First-principles data

| formula | symmetry | system | method | remark | volume [Å³/atom] | observed |
|---|---|---|---|---|---|---|
| NiWSe4 | P2/c, no. 13 | - | r²SCAN | - | 19 | - |
| C2H6Zn | P2_1/c, no. 14 | P = 0.5 GPa | r²SCAN+D3(BJ) | - | 9 | C2H6Zn (P21/c) at ambient pressure: volume = 10.61 Å³/atom (150 K, diffraction) |
| LaMgGa | P6_3/mmc, no. 194 | - | HSE06 | - | 26 | LaMgGa (P-62m): volume = 25.56 Å³/atom (diffraction) |
| Mn5Fe2Pd7 | P4/mmm | - | PBEsol | not the ground state | 14 | - |
| In2Sb2Al3As7 | R3m, no. 160 | - | PBEsol | - | 27 | - |
| alpha-mercury(II) sulfide | - | - | r²SCAN+D3(BJ) | - | 24 | volume = 23.55 Å³/atom (diffraction) |
| Ti2Fe2Ir2AlGa | P-4m2, no. 115 | - | PBEsol | - | 13 | - |
| cadmium diphosphide | Pna2_1, no. 33 | +1% isotropic strain within the (100) plane | HSE06 | - | 24 | unstrained CdP2 (Pna21): volume = 23.07 Å³/atom (diffraction) |
| CsRbF4 | I41/amd | - | PET-MAD-S 1.6 (machine-learned potential) | - | 20 | - |
| inverse Heusler Fe2CoGe | - | - | r²SCAN | - | 11 | - |
| 3R-niobium(IV) sulfide | R3m, no. 160 | P = 2 GPa | GFN1-xTB (tight binding) | - | 15 | - |
| C2H4Sb4 | Cc, no. 9 | - | PET-MAD-S 1.6+D3(BJ) (machine-learned potential) | - | 20 | - |
| CaGaPb | P6_3/mmc, no. 194 | - | rMS-RPBEl | - | 27 | - |
| BaCa2InO4F | I4/mcm, no. 140 | - | PBEsol | - | 14 | - |
| C7H3F2Sb | P2_1/m, no. 11 | - | PET-MAD-S 1.6+D3(BJ) (machine-learned potential) | - | 13 | - |
| diarsenic triselenide | C2/m, no. 12 | uniaxial strain ε = +2% along [010] | rev-vdW-DF2 | - | 24 | unstrained As2Se3 (C2/m): volume = 23.13 Å³/atom (diffraction) |
| CrMnPd6 | P4/mmm, no. 123 | - | PET-OMat-S (machine-learned potential) | - | 15 | - |
| Ga2SnTe | I-42d, no. 122 | uniaxial strain ε = -1.5% along [100] | r²SCAN | - | 30 | - |
| TiNi5Cu2 | I4/mmm | -1.6% biaxial strain in the (001) plane | PBEsol | - | 11 | - |
| AlGaN2 | P3m1 | -2.4% uniaxial strain along [0001] | SCAN | - | 11 | - |
| BaAl2HfO6 | I-42m, no. 121 | - | r²SCAN | - | 11 | - |
| NbW4Co5 | P4/mmm, no. 123 | - | PBEsol | - | 13 | - |
| NaGaCl3Br | P1, no. 1 | - | PBEsol | - | 29 | - |
| Y2Ag4In3 | P-3m1, no. 164 | - | PET-OMat-S (machine-learned potential) | - | 22 | - |